DFT results

GW (G₀W₀@PBE) predicts that rock-salt SrTe (under biaxial strain of +1.2% in the (111) plane) has a calculated band-gap energy of 2.8 eV. Experiment gives unstrained SrTe (Fm-3m) a smallest direct gap of 3.6 eV (optical spectroscopy).
PBE0@PBE predicts that rock-salt CaS (uniaxial strain ∥ [001]: -2%) has a calculated band-gap energy of 4.1 eV. When unstrained CaS (Fm-3m) is measured, the band gap is 4.4 eV.
PBE+D3 predicts that hcp Mg (P6<sub>3</sub>/mmc) has a calculated band-gap energy of 0.0 eV. Experimentally, it has a band gap of 0 eV (hex, a metal, no gap).
DFT (PBE) gives fcc Pd (uniaxial strain ∥ [001]: -1.2%) a calculated band-gap energy of 0.0 eV. In the lab, unstrained Pd (Fm-3m) shows a band gap of 0 eV (a metal, no gap).
AM05 predicts that B3N2P (I-4m2) (-1% biaxial strain in the (100) plane) has a calculated band-gap energy of 1.0 eV.
WC gives cubic CdTe a calculated band-gap energy of 0.6 eV. When CdTe (F-43m) is measured, the band gap is 1.5 eV (bulk).
GW (G₀W₀@PBE) gives rock-salt CaSe (Fm-3m) (+2.4% biaxial strain in the (001) plane, other dimensions held) a calculated band-gap energy of 3.7 eV. As measured, unstrained CaSe (NaCl structure, Fm-3m) has a band gap of 3.85 eV (2 K, indirect, X-Gamma).
HSE06 hybrid DFT predicts that rock-salt MgS (Fm-3m) has a calculated band-gap energy of 3.8 eV.